Simulation summary

1. AuGeSiP3 (space group Cm, #8): r2SCAN mean phonon frequency 250 cm-1, Debye temperature of the mean phonon frequency 480 K, widest phonon gap 37 cm-1, zero point energy 46.6 meV/atom, isochoric specific heat at 298 K 0.331 J/(g K)
2. Pr2Br5 (space group P21/m): r2SCAN+rVV10 mean phonon frequency (Pr) 109 cm-1, mean phonon frequency (Br) 112 cm-1
3. AgGe2AsSe6 (space group C2/c): r2SCAN+rVV10 mean phonon frequency (Ag) 76 cm-1, mean phonon frequency (Ge) 186 cm-1, mean phonon frequency (As) 140 cm-1, mean phonon frequency (Se) 135 cm-1
4. VBa2Se4 (space group P2_1/m, #11): r2SCAN+rVV10 mean phonon frequency 130 cm-1, Debye temperature of the mean phonon frequency 249 K, widest phonon gap 90 cm-1, zero point energy 24.2 meV/atom, isochoric specific heat at 298 K 0.260 J/(g K)
5. ZnAl2GeN4 (space group I-42m): r2SCAN mean phonon frequency (Zn) 195 cm-1, mean phonon frequency (Al) 432 cm-1, mean phonon frequency (Ge) 285 cm-1, mean phonon frequency (N) 613 cm-1
6. BaPt(AsO4)2 (space group P-3): r2SCAN mean phonon frequency (Ba) 79 cm-1, mean phonon frequency (Pt) 204 cm-1, mean phonon frequency (As) 326 cm-1, mean phonon frequency (O) 467 cm-1
7. Nd3SbO7 (space group Cmcm): r2SCAN mean phonon frequency (Nd) 138 cm-1, mean phonon frequency (Sb) 240 cm-1, mean phonon frequency (O) 410 cm-1
8. double perovskite IrLuSr2O6: r2SCAN mean phonon frequency (Sr) 120 cm-1, mean phonon frequency (Lu) 145 cm-1, mean phonon frequency (Ir) 206 cm-1, mean phonon frequency (O) 389 cm-1
9. α-trizinc diphosphide: r2SCAN mean phonon frequency (Zn) 125 cm-1, mean phonon frequency (P) 275 cm-1
10. VAlLa3Se7 (space group P6_3, #173): r2SCAN+rVV10 mean phonon frequency (La) 104 cm-1, mean phonon frequency (Al) 321 cm-1, mean phonon frequency (V) 190 cm-1, mean phonon frequency (Se) 140 cm-1
11. niobium monoarsenide (NbAs) (space group I4_1md, #109): r2SCAN mean phonon frequency 205 cm-1, Debye temperature of the mean phonon frequency 393 K, widest phonon gap 0 cm-1, zero point energy 38.1 meV/atom, isochoric specific heat at 298 K 0.273 J/(g K) [observed: Debye temperature = 450 K (Weyl semimetal phase, single crystal, calorimetric, thermal relaxation calorimetry)]
12. AlBiS2 (space group C2/c, #15): r2SCAN mean phonon frequency (Bi) 56 cm-1, mean phonon frequency (Al) 280 cm-1, mean phonon frequency (S) 258 cm-1
13. matlockite-type praseodymium oxide chloride: r2SCAN mean phonon frequency (Pr) 140 cm-1, mean phonon frequency (O) 411 cm-1, mean phonon frequency (Cl) 158 cm-1
14. Ba3HfZr2O9 (space group P-3m1): r2SCAN mean phonon frequency (Ba) 97 cm-1, mean phonon frequency (Hf) 165 cm-1, mean phonon frequency (Zr) 234 cm-1, mean phonon frequency (O) 364 cm-1
15. ethylene glycol (C2H6O2): r2SCAN+rVV10 mean phonon frequency (C) 818 cm-1, mean phonon frequency (H) 1717 cm-1, mean phonon frequency (O) 457 cm-1
16. stannite-type ZnCu2GeTe4: r2SCAN+rVV10 mean phonon frequency (Cu) 135 cm-1, mean phonon frequency (Zn) 134 cm-1, mean phonon frequency (Ge) 175 cm-1, mean phonon frequency (Te) 118 cm-1